Computed values

GaIn5N6 in P3m1 (+2.4% uniaxial strain along [0001], other dimensions held) was studied in GFN1-xTB (tight binding), where its ΔE vs. the undeformed cell equals 4.135 meV per atom and its uniaxial stress (tension positive) equals 3.294 GPa.
Within GGA-PBEsol, Hf2Ru3N5 in I4/mmm is found to have an electronic density of states near the Fermi level (within about 0.2 eV) of 0.612 states/eV per atom, a spin polarisation of the electronic states near the Fermi level of -19.39 % and a maximum atom-resolved spin moment of 0.482 μ_B.
ordered W0.5Mo0.5O3 in P4cc (-1% (001) biaxial strain) was studied in GGA-PBE (remark: doubtful: the result may have an error that comes from the set-up or the analysis), where its effective mass of electrons equals 0.25 m₀.
A two-dimensional crystal of ordered InTe0.5Se0.5 was studied in PBE+D3(BJ), where its min. optical phonon freq. at Γ (imag. as negative) equals 27.72 1/cm.
zirconium diselenide (ZrSe2) in Fm-3m was studied in r2SCAN+rVV10 (remark: doubtful), where its electronic density of states near the Fermi level (within about 0.2 eV) equals 0.290 states/eV per atom.
Within PET-OMAD-S (machine-learned potential), TiGeO4 in Cmmm (+1% biaxial strain in the (010) plane) is found to have an atomic volume of 10.1 Å3/atom.
ilmenite cadmium titanate was studied in SevenNet-l3i5 (machine-learned potential), where its atomic volume equals 12.3 Å3/atom. Experiment gives it a volume of 11.85 Å³/atom (diffraction).
Within LAK, SnPb3Se2Te2 in C2/m (remark: doubtful: it includes the strain energy of another functional's geometry) is found to have a formation energy of -0.44 eV per atom.
Within GGA-PBE, Zn2PbSn in Pm is found to have a lattice constant a of 4.155 Å, a b lattice parameter of 4.167 Å, a cell parameter along the c axis of 5.659 Å, a density ρ of 8.261 g/cm³, an avg. NN distance r_NN of 2.790 Å and a β angle of the conventional unit cell of 110.5 °.
ScInO3 in R3c (-1% biaxial strain in the (0001) plane) was studied in GGA-PBEsol, where its ΔE vs. the undeformed cell equals 2.600 meV per atom and its direction-averaged in-plane stress σ_ip (positive for tension) equals -3.313 GPa.
SnSi2Ge3 in I-4m2 (+3% (001) biaxial strain) was studied in DFT-LDA (remark: doubtful), where its ΔE vs. the undeformed cell equals 16.17 meV per atom.
HfAsI in P3m1 (-2% biaxial strain in the (0001) plane) was studied in HSE06 hybrid DFT, where its theoretical energy gap equals 1.76 eV.
NbWSi4 in C2/m (-0.75% uniaxial strain along [010]) was studied in GGA-PBE, where its lattice constant a equals 8.681 Å, its b lattice parameter equals 3.230 Å, its cell parameter along the c axis equals 6.539 Å, its density ρ equals 7.603 g/cm³, its avg. NN distance r_NN equals 2.647 Å and its minimum distance from W to its nearest neighbors equals 2.644 Å.
Cr3GeO8 in Pmmm was studied in MS2, where its electronic density of states near the Fermi level (within about 0.4 eV) equals 0.228 states/eV per atom, its spin polarisation of the electronic states near the Fermi level equals 99.86 % and its maximum atom-resolved spin moment equals 2.232 μ_B.
macedonite (lead titanate) (7.5 GPa) was studied in GGA-PBEsol, where its volumetric strain equals -6.746 %.
Within DFT-LDA, V2InC in P63/mmc (+3% biaxial strain in the (0001) plane) is found to have an electronic density of states near the Fermi level (within about 0.2 eV) of 0.825 states/eV per atom.
In3GaP3Sb in Pmm2 (sheared by +1.12% between the [001] and [100] axes) was studied in WC, where its ΔE vs. the undeformed cell equals 0.391 meV per atom and its shear stress component equals 0.428 GPa.
Within GGA-PBEsol, BaHfInSi2 in Cmmm is found to have an electronic density of states near the Fermi level (within about 0.2 eV) of 0.399 states/eV per atom.
TaWMoN3 in R3 (-1.5% (0001) biaxial strain) was studied in GGA-PBE, where its min. optical phonon freq. at Γ (imag. as negative) equals 165.6 1/cm.
Within BLYP, Sr2ZrSnO6 in I4/m is found to have an atomic volume of 14.6 Å3/atom.
Within GGA-PBE, PbSnSTe in P4/mmm (1.5 GPa) is found to have an atomic volume of 29.7 Å3/atom.
Within GGA-PBEsol, OsNi2Si in Fm-3m is found to have an electronic density of states near the Fermi level (within about 0.2 eV) of 1.062 states/eV per atom and an average band velocity magnitude at E_F of 2.043 10⁵ m/s.
H2SeO4 in P212121 (+1% uniaxial strain along [010], other dimensions held) was studied in r2SCAN+D3(BJ), where its avg. NN distance r_NN equals 1.261 Å, its minimum distance from O to its nearest neighbors equals 1.010 Å and its first-shell O bond distance (max.) equals 1.624 Å.
Within DFT-LDA, In2GaAlSe6 in P-6m2 is found to have an atomic volume of 23.9 Å3/atom.
CdZn3Te4 in Cm (-2.25% biaxial strain in the (001) plane) was studied in RPBE, where its atomic volume equals 31.4 Å3/atom.
orthorhombic CaCl2 in Pnnm (+2.4% biaxial strain in the (010) plane, other dimensions held) was studied in GGA-PBE, where its theoretical energy gap equals 5.30 eV. Experimentally, unstrained CaCl2 (Pnnm) has a band gap of 10.5 eV (single crystal, XPS and quantum yield).
Within GGA-PBE, ordered AlSe0.5S0.5 in Pmn21 (remark: doubtful) is found to have an effective mass of electrons of 1.45 m₀.
titanium orthosilicate (TiSiO4) in P2 was studied in GGA-PBEsol, where its atomic volume equals 15.9 Å3/atom.
Ru2RhCo in P2/m (sheared by +2.25% between the [100] and [010] axes) was studied in DFT-LDA, where its theoretical energy gap equals 0.00 eV.
Within HSE06 hybrid DFT, Zn4TeSe2S in P-42m is found to have a theoretical energy gap of 1.85 eV.
Within GGA-PBE, BiAlPAs in P3m1 is found to have a formation energy of -0.13 eV per atom.
Within SevenNet-l3i5 (machine-learned potential), AgIn in P4/mmm (+2% (110) biaxial strain) (remark: doubtful: it relaxed to a cell whose proportions differ from the given one's by over 8%) is found to have a ΔE vs. the undeformed cell of 1.841 meV per atom and a direction-averaged in-plane stress σ_ip (positive for tension) of 0.696 GPa.